| compound | space group | system | theory | remark | result | experiment |
|---|---|---|---|---|---|---|
| BaAu6Si8 | R-3 | neutral Ne interstitial, 30-atom cell | DFT-r2SCAN | - | largest displacement magnitude among host-lattice atoms 0.625 Å | - |
| tetragonal Mg<sub>2</sub>Y<sub>3</sub>Ag intermetallic | P4/mmm, no. 123 | (110) facet, t<sub>film</sub> = 10.4 Å | BEEF-vdW | - | workfunction 3.7 eV | - |
| rhombohedral zinc iridium fluoride (ZnIrF<sub>6</sub>) | R-3, no. 148 | neutral zinc antisite on the iridium site, supercell of 32 atoms | DFT-r2SCAN | - | average nearest-neighbor outward relaxation at the defect site 0.086 Å; largest displacement magnitude among host-lattice atoms 0.189 Å | - |
| SrSnS3 | R-3 | (11-20) surface, 13.6 Å film | DFT-r2SCAN | - | average nearest-neighbor distance ⟨d<sub>NN</sub>⟩ 2.594 Å; separation of the film's two opposite outermost atomic planes 12.79 Å; smallest interatomic separation 2.410 Å | - |
| double perovskite Sc<sub>2</sub>MnNiO<sub>6</sub> | - | (010) facet, t<sub>film</sub> = 10.7 Å | DFT-PBEsol | not the ground state | surface energy σ 1.6 J/m² | - |
| TaPt2S2Se4 | Cm | neutral Pt vacancy (next to 1 S and 5 Se), 27-atom cell, from the pure elements | PET-OMat-S (machine-learned potential) | doubtful: it includes the strain energy of another functional's geometry | defect formation enthalpy ΔH<sub>f</sub> 1.7 eV | - |
| Hf3TiP4 | - | (11-20) film, about 7 Å thick | DFT-PBEsol | - | workfunction 4.2 eV | - |
| MgTl2SiTe4 | I-42m | - | TM | - | calculated largest energy gap near the Fermi level 0.586 eV; calculated highest occupied to lowest unoccupied eigenvalue gap 0.586 eV | - |
| rhombohedral Mg<sub>5</sub>Y intermetallic | R32, no. 155 | (10-10) facet, t<sub>film</sub> = 4.8 Å | DFT-PBEsol | - | average nearest-neighbor distance ⟨d<sub>NN</sub>⟩ 3.031 Å; separation of the film's two opposite outermost atomic planes 4.786 Å; smallest interatomic separation 2.969 Å | - |
| Fe7Co | R-3m | neutral Fe vacancy (site 4 of 4), 32-atom cell, Co-rich | DFT (LDA) | doubtful: it includes the strain energy of another functional's geometry | defect formation enthalpy ΔH<sub>f</sub> 3.1 eV | - |
| rhombohedral LaYSeS | R3m, no. 160 | - | PET-OMat-S (machine-learned potential) | - | E<sub>form</sub> -2.0 eV/atom | - |
| monoclinic hafnium vanadium oxide (HfV<sub>3</sub>O<sub>8</sub>) | Cm, no. 8 | neutral vacancy on the vanadium sublattice (site 1 of 3), supercell of 36 atoms | HSE12s | - | net spin magnetic moment per cell 4 μ_B; largest local magnetic moment (spin contribution) 0.852 μ_B | - |
| orthorhombic lead cadmium telluride (PbCd<sub>4</sub>Te<sub>5</sub>) | Imm2, no. 44 | (100) facet, t<sub>film</sub> = 9.2 Å | PET-OMat-S (machine-learned potential) | - | surface energy σ 0.2 J/m² | - |
| tetragonal Ca<sub>2</sub>Au<sub>4</sub>AgAl<sub>3</sub> intermetallic | P-4m2, no. 115 | - | DFT-r2SCAN | - | lattice parameter a 4.355 Å; lattice parameter c 10.87 Å | - |
| orthorhombic palladium selenide (Pd<sub>2</sub>Se<sub>3</sub>) | Cmcm, no. 63 | 2D slab, thickness 1 layer | rVV10 | - | calculated band-gap energy 0.3 eV | - |
| trigonal ScTlGeBr6 | P312 | (11-20) face, t_film = 3.5 Å | SevenNet-l3i5 (machine-learned potential) | - | surface energy σ 0.1 J/m² | - |
| hP12-WB2 | P63/mmc | - | r2SCAN-L | - | average DOS within approximately ±0.4 eV of the Fermi level 0.270 states/eV per atom | - |
| orthorhombic Cu<sub>3</sub>AsSe<sub>4</sub> | Pmn2<sub>1</sub>, no. 31 | - | DFT-HSE06 | doubtful: it includes the strain energy of another functional's geometry | E<sub>form</sub> -0.2 eV/atom | Cu3AsSe4 (I-42m): formation enthalpy -150 kJ/mol, or -0.19 eV per atom (at 298 K, by electromotive force measurements) |
| tetragonal rubidium palladium hydride (Rb<sub>2</sub>PdH<sub>4</sub>) | P4<sub>2</sub>/mnm, no. 136 | - | AM05 | doubtful: it includes the strain energy of another functional's geometry | E<sub>form</sub> -0.4 eV/atom | - |
| rhombohedral barium gold phosphide (Ba<sub>2</sub>AuP) | R3m, no. 160 | (11-20) facet, t<sub>film</sub> = 6.8 Å | SevenNet-0 (machine-learned potential) | - | surface energy σ 0.5 J/m² | - |
| monoclinic K<sub>2</sub>PbSSe | P2<sub>1</sub>/m, no. 11 | (010) facet, t<sub>film</sub> = 6.5 Å | optB88-vdW | - | CBM depth below vacuum 1.4 eV | - |
| La3RhAl3Sn2 | P-62m | - | DFT-PBEsol | - | E<sub>form</sub> -0.7 eV/atom | - |
| tetragonal PtAgCu<sub>6</sub> intermetallic | P4/mmm, no. 123 | neutral platinum antisite on the silver site, supercell of 32 atoms | MS0 | - | average DOS within approximately ±0.4 eV of the Fermi level 0.325 states/eV per atom | - |
| tetragonal rubidium lithium cadmium telluride (RbLiCdTe<sub>2</sub>) | I-4m2, no. 119 | - | DFT-HSE06 | - | lattice parameter a 4.607 Å; lattice parameter c 15.50 Å; calculated density 4.645 g/cm³; average nearest-neighbor distance ⟨d<sub>NN</sub>⟩ 3.070 Å; mean Rb–neighbor distance (8 nearest neighbors) 3.923 Å | - |
| monoclinic Pb<sub>2</sub>HgS<sub>2</sub>I<sub>2</sub> | C2/m, no. 12 | - | PET-MAD-S 1.6+D3(BJ) (machine-learned potential) | - | B<sub>0</sub> 23 GPa | - |
| orthorhombic Ta<sub>2</sub>Rh<sub>3</sub> intermetallic | Fdd2, no. 43 | (100) facet, t<sub>film</sub> = 9.4 Å | vdW-DF-cx | - | calculated band-gap energy 0.0 eV | - |
| tetragonal manganese iron silicide (MnFeSi<sub>2</sub>) | P4/mmm, no. 123 | - | DFT-r2SCAN | - | lattice parameter a 3.886 Å; lattice parameter c 2.737 Å | - |
| rhombohedral cesium niobium chloride (CsNbCl<sub>6</sub>) | R-3m, no. 166 | substitutional tungsten impurity at the niobium site, 1 out of 4 | SCAN+rVV10 | - | net spin magnetic moment per cell 0.997 μ_B; largest local magnetic moment (spin contribution) 0.782 μ_B | - |
| orthorhombic AgCu<sub>9</sub> intermetallic | Cmmm, no. 65 | neutral carbon interstitial, 50-atom supercell, Cu-rich conditions | DFT-r2SCAN | - | defect formation enthalpy ΔH<sub>f</sub> 2.2 eV | - |
| rhombohedral ordered In<sub>0.6</sub>Al<sub>0.4</sub>N | R-3m, no. 166 | neutral vacancy on the indium sublattice (site 1 of 2), supercell of 40 atoms | DD-r2SCANH | doubtful | net spin magnetic moment per cell 0.500 μ_B; largest local magnetic moment (spin contribution) 0.323 μ_B | - |
| Mg3Y3AuAgCu | P3 | neutral Ag-on-Mg antisite, 27-atom cell | DFT-PBEsol | - | average DOS within approximately ±0.4 eV of the Fermi level 0.789 states/eV per atom | - |
| rhombohedral ordered W<sub>0.5</sub>Mo<sub>0.5</sub>Se<sub>2</sub> | R3m, no. 160 | - | HSEsol+SOC | - | calculated largest energy gap near the Fermi level 1.307 eV; calculated highest occupied to lowest unoccupied eigenvalue gap 1.307 eV | W0.5Mo0.5Se2 (monolayer, P63/mmc): optical gap 1.57 eV (monolayer, 300 K, photoluminescence) |